Computed values

compound & space group & case & method & remark & result & expt. \\
\hline
AlFeF$_{5}$ & Immm & - & hybrid DFT (HSE06) & - & largest spin moment on one atom 3.571 μB & - \\
TaCoGe & P63mc & - & HSE12s+SOC & doubtful: the average over energy may be far from the value at the Fermi level itself, and can even change the other way & density of states within about 0.2 eV of the Fermi level 0.220 states/eV per atom & - \\
zinc-blende InP & F-43m & - & DFT (r2SCAN) & - & shear modulus (Hill average) 34.65 GPa; Young's modulus (Hill average) 88.90 GPa; elastic constant C11 98.13 GPa; elastic constant C12 53.30 GPa; elastic constant C44 46.40 GPa; Poisson's ratio (Hill average) 0.283 & shear modulus 34 GPa, Young's modulus 86 GPa, C11 102 GPa (cubic, single crystal, 298 K), C12 57.6 GPa (single crystal, 298 K), C44 45.6 GPa (zincblende, 300 K), Poisson's ratio 0.369 (zincblende, 300 K, stress and strain within {111} plane; derived from measured elastic constants, ultrasonic wave velocity) \\
GaS & R-3m & +2.25% shear deformation between [11-20] and [0001] & BEEF-vdW & without LO-TO splitting & highest zone-center phonon frequency 348 cm-1 & GaS (3R rhombohedral R-3m): highest zone-centre phonon 362 cm⁻¹ (film, Raman) \\
CuAuBa$_{2}$ & Amm2 & - & DFT (r2SCAN) & - & density 6.689 g/cm³; mean distance to the nearest neighbour 3.038 Å; lattice constant a 4.669 Å; lattice constant b 4.609 Å; lattice constant c 12.35 Å; mean distance from the Ba site to its 7 nearest neighbours 3.448 Å & - \\
AlGa$_{3}$InSb$_{5}$ & R3m & ε$_{biax}$ = -1% in the (0001) plane & DFT-PBEsol & without LO-TO splitting & highest zone-center phonon frequency 319 cm-1 & - \\
MoNa$_{2}$O$_{2}$Se$_{2}$ & C2/c & in the Na$_{2}$MoO$_{2}$S$_{2}$ lattice & HISS & doubtful: it relaxed to a cell whose proportions differ from the given one's by over 8% & theoretical band gap 2.2 eV & - \\
ZnBeS$_{2}$ & P3m1 & - & WC & without LO-TO splitting & highest zone-center phonon frequency 564 cm-1 & - \\
AuNa$_{4}$I$_{2}$Cl & P2/m & - & MACE-MPA-0+D3(BJ) (machine-learned potential) & - & formation energy -1.3 eV/atom & - \\
B$_{4}$PAs$_{2}$Sb & R3m & ε$_{biax}$ = -0.5% in the (11-20) plane & SevenNet-l3i5 (machine-learned potential) & - & volume 14 Å³/atom & - \\
Al$_{5}$CoY & P4/mmm & +1% strain applied along the [100] axis & DFT (LDA) & - & density of states within about 0.2 eV of the Fermi level 0.276 states/eV per atom & - \\
SbSeI & P6$_{3}$mc & - & SCAN+rVV10 & - & formation energy -0.4 eV/atom & SbSeI (Pnma): formation enthalpy -77.31 kJ/mol, or -0.2671 eV/atom (powder, 298 K, electromotive force) \\
Hf2TiSe3Te3 & P3m1 & +1.5% uniaxial strain along [11-20] & r²SCAN+D3(BJ) & - & theoretical band gap 0.0 eV & - \\
Al$_{3}$Pt$_{4}$Ti & I4/mmm & - & hybrid DFT (HSE06) & - & theoretical band gap 0.0 eV & - \\
B2 PdCu & Pm-3m & - & DFT-PBEsol & - & volume 13 Å³/atom & volume 13.34 Å³/atom (diffraction) \\
RuRh3 & Cmmm & - & hybrid DFT (HSE06) & - & density of states within about 0.2 eV of the Fermi level 0.837 states/eV per atom; mean Fermi velocity 6.617 10⁵ m/s; shear modulus (Hill average) 198.0 GPa; Young's modulus (Hill average) 490.2 GPa; Poisson's ratio (Hill average) 0.238; longitudinal speed of sound in a polycrystal 6.736 km/s & - \\